According to MACE-MPA-0 (machine-learned potential), ZrCo4Sn (space group F-43m) has a Voigt–Reuss–Hill shear modulus of 54.78 GPa, an aggregate Young's modulus Y (VRH) of 148.0 GPa, a C11 of 223.2 GPa, a C12 of 136.0 GPa, a C44 of 63.84 GPa and a Poisson's ratio νH in the Hill approximation of 0.351. At the HSEsol level, Au2Ge2BiSb (space group Pm, monoclinic) (+1% strain along [001], no Poisson relaxation) (remark: doubtful: it relaxed to a cell whose proportions differ from the given one's by over 8%) shows an electronic density of states near the Fermi level (within about 0.2 eV) of 0.385 states/eV per atom, an energy difference ΔE with respect to the unstrained lattice of 0.636 meV per atom and a uniaxial normal stress (compression negative) of 0.914 GPa. According to HSE06+D3(BJ), Pd4Se3S5 (space group P3m1, trigonal) has a cell volume per atom of 17.0 Å^3/atom. Measurements on unstrained W (Pm-3n) find a volume of 16.42 Å³/atom (diffraction). According to EAM (force field), A15 W ([110] axis strained uniaxially by -0.5%) has a cell volume per atom of 15.2 Å^3/atom. At the SevenNet-0 (machine-learned potential) level, SrRhGe3 (space group I4mm, tetragonal) shows a formation enthalpy of -0.60 eV per atom. According to ωB97X, Ba2Pb3SnS6 (space group C2) (remark: doubtful: it includes the strain energy of another functional's geometry) has a mixing enthalpy with respect to C2/m Ba5SnS6 and C2/m Pb5SnS6 of -21.51 meV per atom. At the DFT (PBEsol) level, Sr2GeO4 (space group P21/c) shows a static relative permittivity of 13.2. At the PET-OMAD-S (machine-learned potential) level, Cu3Sc3SiSe8 (space group P-4, tetragonal) ((001) plane strained biaxially by -2.4%) shows an energy difference ΔE with respect to the unstrained lattice of 1.967 meV per atom and an average in-plane stress (σxx + σyy)/2 (tensile > 0) of -0.507 GPa. At the HISS level, Ta2NbCN2 (space group Cm, monoclinic) shows an electronic density of states near the Fermi level (within about 0.4 eV) of 0.342 states/eV per atom and a mixing enthalpy with respect to Amm2 Ta2NbN3 and Amm2 Ta2NbC3 of -10.90 meV per atom. At the PET-MAD-S 1.6 (machine-learned potential) level, RbLi5H4At2 (space group C222) shows a frequency of the lowest Γ-point optical mode (negative values denote imaginary frequencies) of -258.1 1/cm. At the DFT-LDA level, NbTa2C2 (space group R-3m, rhombohedral) shows a cell volume per atom of 12.5 Å^3/atom. At the TASK level, Ba4Hg2BiAsSb2 (space group Pm, monoclinic) shows a conduction-band effective mass of 0.31 m_0.